Simulation summary

Mo2 O6 V1 in P42/mnm by r2SCAN+U → magnetic moment at the V site 1.14 μ_B, magnetic moment at the Mo site 1.14 μ_B
Ba12 O19 V4 in C2/m by DFT-r2SCAN → magnetic moment at the V site 0.85 μ_B
L12 Fe3Ga in Pm-3m by DFT-r2SCAN → magnetic moment at the Fe site 2.60 μ_B, magnetic moment at the Ga site -0.17 μ_B; vs experimental value: Fe3Ga (Fm-3m): ordered moment = 2.5 μB (for Fe)
L12 FeNi3 in Pm-3m by DFT-r2SCAN → magnetic moment at the Fe site 3.19 μ_B, magnetic moment at the Ni site 0.81 μ_B; vs experimental value: ordered moment = 2.97 μB (Cu3Au type (L1_2), for Fe, 298 K, neutron diffraction and magnetization), ordered moment = 0.62 μB (Cu3Au type (L1_2), for Ni, 298 K, neutron diffraction and magnetization)
Br4 Ca1 Eu1 in P2/m by r2SCAN+rVV10 → magnetic moment at the Eu site 6.89 μ_B
F6 Ni1 Rh1 in R-3 by DFT-r2SCAN → magnetic moment at the Ni site 1.77 μ_B, magnetic moment at the Rh site 0.55 μ_B, magnetic moment at the F site 0.08 μ_B
MnCo in Pm-3m by DFT-r2SCAN → magnetic moment at the Mn site 3.02 μ_B, magnetic moment at the Co site 1.15 μ_B
Ba1 Cu1 Ga1 in P-1 by r2SCAN+rVV10 → magnetic moment at the Ba site 0.05 μ_B
Sr2CaN in Immm by r2SCAN+rVV10 → magnetic moment at the Ca site 0.06 μ_B, magnetic moment at the N site 0.06 μ_B
Fe3 Mg1 O12 Sr4 in Im-3m by DFT-r2SCAN → magnetic moment at the Fe site 2.64 μ_B
Heusler Co2MnSi by DFT-r2SCAN → magnetic moment at the Co site 1.08 μ_B, magnetic moment at the Mn site 3.08 μ_B, magnetic moment at the Si site -0.07 μ_B; vs experimental value: ordered moment = 0.75 μB (Heusler, for Co), ordered moment = 3.6 μB (L21, for Mn)